Computed values

[B3PW91] orthorhombic Ge2TeSe (space group Pmc21), -3.6% strain applied along the [100] axis: calculated direct band gap = 1.618 eV
[HSE06@PBE] monoclinic GeSiO4 (space group P21), [001], [010] shear strain component = +0.75%: calculated direct band gap = 5.911 eV
[HSEsol] tetragonal PbTi2SnO6 (space group P4mm), (110) biaxial strain, ε = +0.75%: calculated direct band gap = 2.942 eV
[HSE06@PBE] hexagonal Mg2ZnO3 (space group P-6m2), +1.2% strain applied along the [1-100] axis: calculated direct band gap = 4.014 eV
[GW (G0W0 from LDA)] cubic LiCaF3 (space group Pm-3m): calculated direct band gap = 10.71 eV
[r²SCAN0] NaLaSn2O6 (space group Fm-3m), at 7.5 GPa: calculated direct band gap = 5.354 eV
[HSE06+D3(BJ)-ATM] zinc-blende GeC (space group F-43m), +2.4% uniaxial strain along [111]: calculated direct band gap = 3.921 eV
[PBE0@PBE] cubic LuBiAl2O6 (space group Fm-3m), under 6 GPa: calculated direct band gap = 4.862 eV
[HSE06 hybrid DFT] orthorhombic CsGeClI2 (space group Pmmm): calculated direct band gap = 2.601 eV
[DFT (PBE)] orthorhombic CaCo2O4 (space group Cmcm), (001) biaxial strain, ε = -2.25%: calculated direct band gap = 0.331 eV
[DFT (PBE)] monoclinic Ag3PO4 (space group C2/c), (010) biaxial strain, ε = -1%: calculated direct band gap = 0.971 eV
[r2SCAN meta-GGA] orthorhombic Ge5Si7 (space group Pmm2): calculated direct band gap = 0.678 eV
[DFT (PBE)] cubic perovskite CaTiO3: calculated direct band gap = 2.295 eV; vs measured: CaTiO3 (orthorhombic perovskite, Pnma): smallest direct gap 3.5 eV (Gamma-Gamma, approximate)
[BLYP] tetragonal HfZrO4 (space group P-4m2), (001) biaxial strain, ε = -1.2%: calculated direct band gap = 4.391 eV
[GW (G0W0 from PBEsol)] rutile GeO2 (space group P42/mnm), (001) biaxial strain, ε = -0.5%: calculated direct band gap = 3.735 eV; vs measured: unstrained GeO2 (rutile, P42/mnm): band gap 4.68 eV (10 K, optical absorption)
[B3LYP] trigonal LuScO3 (space group P3m1): calculated direct band gap = 6.043 eV
[HSE06@PBE] tetragonal Mg3ZnO4 (space group P4/mmm): calculated direct band gap = 4.950 eV
[HSE06@PBE] 2H-AlN, ε_biax = +1.5% in the (0001) plane, all other strains zero: calculated direct band gap = 5.237 eV; vs measured: unstrained AlN (2H, P63mc): band gap 6.2 eV (direct)
[PBE+D3(BJ)] monoclinic ZrPtS4 (space group P2/m), (100) biaxial strain, ε = -2%: calculated direct band gap = 0.765 eV
[DFT (PBEsol)] cubic Li3YBr6 (space group Fm-3m): calculated direct band gap = 2.954 eV
[GW (G0W0 from PBE)] monoclinic LaSc4InN6 (space group C2/m): calculated direct band gap = 2.285 eV
[HSE06@PBE] orthorhombic TlInZr2O6 (space group Amm2): calculated direct band gap = 2.876 eV
[HSE06@PBE] cubic Tl2SiF6 (space group Fm-3m), (111) biaxial strain, ε = -3%: calculated direct band gap = 5.984 eV
[GW (G0W0 from PBE)] monoclinic Si2GeO6 (space group C2): calculated direct band gap = 7.994 eV
[DFT-LDA] hexagonal Al2SeS (space group P-6m2): calculated direct band gap = 2.182 eV
[DFT (PBE)] GeSe, sheet, in-plane uniaxial ε = -2%, ⊥ shortest lattice translation: calculated direct band gap = 0.818 eV
[HSE06@PBE] tetragonal NaAuRe2O8 (space group I-4): calculated direct band gap = 2.657 eV
[DFT (PBEsol)] cubic Rb2PbCl6 (space group Fm-3m): calculated direct band gap = 1.160 eV
[DFT (PBE)] rhombohedral MgSiO3 (space group R32): calculated direct band gap = 5.075 eV; vs measured: MgSiO3 (enstatite, Pbca): band gap 8.8 eV (300 K, normal-incidence specular reflectance)
[GW (G0W0 from PBE)] trigonal Sc3In2AlN6 (space group P3m1): calculated direct band gap = 2.324 eV
[HSEsol] zircon-type LuVO4 (space group I41/amd), +1.5% uniaxial strain along [001]: calculated direct band gap = 4.294 eV; vs measured: LuVO4 (I41/amd): optical gap 3.76 eV (at an unstated temperature, by optical absorption, on a single crystal)
[HSE06 hybrid DFT] trigonal Al2AsP (space group P3m1): calculated direct band gap = 2.721 eV